First-principles data

According to DFT-r2SCAN, an atomically thin sheet of manganese dibromide has a largest spin moment on one atom of 4.525 μB.
At the DFT-PBE level, titanium chromium iridium boride (TiCrIr₂B₂) (P6̄2m) shows a largest spin moment on one atom of 0.880 μB.
At the DFT-PBEsol level, zirconium vanadium ruthenium silicide (Zr₂VRu₃Si₃) (Amm2) (+4.5% axial strain in the [001] direction) (remark: doubtful) shows a largest spin moment on one atom of 0.137 μB.
At the DFT-PBE level, Nd2Ir2O7 (Fd-3m) shows a largest spin moment on one atom of 2.811 μB. In the lab, it shows an ordered moment of 2.4 μB (pyrochlore, powder, for Nd, neutron scattering).
According to DFT-HSE06, Sr2FeO3F (P4/nmm) (-0.5% biaxial strain in the (001) plane) has a largest spin moment on one atom of 4.171 μB.
At the DFT-r2SCAN level, potassium vanadium oxide (K₃V₃O₈) (P3̄m1) shows a largest spin moment on one atom of 1.760 μB.
At the r²SCANh level, ZnCdCu2F8 (Cmme) shows a largest spin moment on one atom of 0.807 μB.
According to PBE+U, Cd2CrMnF10 (P21/c) has a largest spin moment on one atom of 3.840 μB.
At the RPBE level, CrPS4 (C2/m) (-2.25% biaxial strain in the (001) plane) shows a largest spin moment on one atom of 2.632 μB. In experiments on unstrained CrPS4 (C2/m), the ordered moment is 2.8 μB (for Cr, 3 K, neutron powder diffraction).
At the DFT-r2SCAN level, V₂Rb₂O₃F₂ (C2/m) shows a largest spin moment on one atom of 1.750 μB.
At the DFT-PBEsol level, sodium cobalt chloride (NaCoCl₃) (Cmcm) (+1.6% (001) biaxial strain, out-of-plane dimension fixed) shows a largest spin moment on one atom of 2.473 μB.
According to PBE+U, calcium thallium iron fluoride (CaTlFeF₆) (P3̄1c) has a largest spin moment on one atom of 4.420 μB.
According to DFT-PBE, strontium cobalt arsenide (Sr₂Co₆As₅) (I4/mmm) has a largest spin moment on one atom of 0.230 μB.
According to DFT-PBE, CeCu2Ge2 (I4/mmm) (+1.5% biaxial strain in the (001) plane) has a largest spin moment on one atom of 0.586 μB, an energy relative to the unstrained cell of 3.465 meV/atom and a mean in-plane stress, positive in tension of 2.020 GPa. In the lab, unstrained CeCu2Ge2 (ThCr2Si2 type, I4/mmm) shows an ordered moment of 0.74 μB (for Ce, incommensurate modulated order, neutron powder diffraction).
At the PBE+U level, magnesium manganese oxide (MgMnO₂) (Cm) (remark: not the ground state) shows a largest spin moment on one atom of 4.481 μB.
At the rev-vdW-DF2 level, Mn₂Sb₂Te₅ (P3̄m1) (ferromagnetic (101̄1) planes stacked antiferromagnetically) shows a largest spin moment on one atom of 4.072 μB and an energy relative to the ferromagnetic start of -47.87 meV per Mn atom.
At the HSEsol level, perovskite gadolinium scandium oxide (under biaxial strain of +3% in the (001) plane) shows a largest spin moment on one atom of 6.859 μB.
At the r²SCAN+rVV10 level, molybdenum rhenium telluride (MoReTe₄) (P6̄m2) (under 3 GPa) (remark: doubtful) shows a largest spin moment on one atom of 0.999 μB.
At the DFT-r2SCAN level, Li2CoVF7 (Imma) shows a largest spin moment on one atom of 2.760 μB.
According to RPBE, Ca2LaRuO6 (R-3) (remark: not the ground state) has a largest spin moment on one atom of 1.940 μB.
At the HSE03 level, FeOCl (P2/c) (-1.5% uniaxial strain along [100]) shows a largest spin moment on one atom of 3.884 μB.
According to DFT-r2SCAN, calcium ruthenium chromium oxide (Ca₂RuCrO₆) (P4/mmm) has a largest spin moment on one atom of 2.590 μB.
At the DFT-r2SCAN level, rhombohedral bismuth iron oxide (+2.25% (0001) biaxial strain, out-of-plane dimension fixed) shows a largest spin moment on one atom of 3.970 μB, an energy relative to the unstrained cell of 12.07 meV/atom and a mean in-plane stress, positive in tension of 6.897 GPa. Experiment gives BiFeO3 (R3c) an ordered moment of 3.9 μB (for Fe, give or take 0.2, including the spin that spreads onto neighbouring oxygen, at 5 K, by inelastic neutron scattering, on a single crystal).
According to DFT-PBE, potassium vanadium antimonide (K₇VSb₄) (Pmn2₁) has a largest spin moment on one atom of 0.000 μB.
According to DFT-PBEsol, indium chromium vanadium oxide (InCrV₂O₈) (C2/m) (-3% (001) biaxial strain, out-of-plane dimension fixed) has a largest spin moment on one atom of 2.607 μB, an energy relative to the unstrained cell of 18.61 meV/atom and a mean in-plane stress, positive in tension of -7.792 GPa.
According to DFT-r2SCAN, CrCsOF₃ (Pbam) has a largest spin moment on one atom of 2.070 μB.
At the DFT-PBE level, Y₂NdO₄Cl (P4/mmm) shows a largest spin moment on one atom of 2.809 μB.
At the DFT-r2SCAN level, an atomically thin sheet of SnGeRhVTe₆ shows a largest spin moment on one atom of 1.879 μB.
According to DFT-HSE06, manganese(IV) oxide (P4₂nm) (under 12 GPa) has a largest spin moment on one atom of 2.485 μB. In the lab, MnO2 (rutile, P42/mnm) at ambient pressure shows an ordered moment of 2.34 μB (for Mn, neutron scattering).
According to DFT-PBE, LiFeHf2O6 (R3) has a largest spin moment on one atom of 3.785 μB.
According to DFT-PBEsol, vanadium niobium oxide (VNbO₄) (Pmma) (ferromagnetic) has a largest spin moment on one atom of 1.150 μB.
At the rev-vdW-DF2 level, MnPSe3 (C2/m) shows a largest spin moment on one atom of 4.016 μB. When MnPSe3 (layered rhombohedral, R-3) is measured, the ordered moment is 4.666 μB (powder, for Mn, 15 K, neutron magnetic PDF).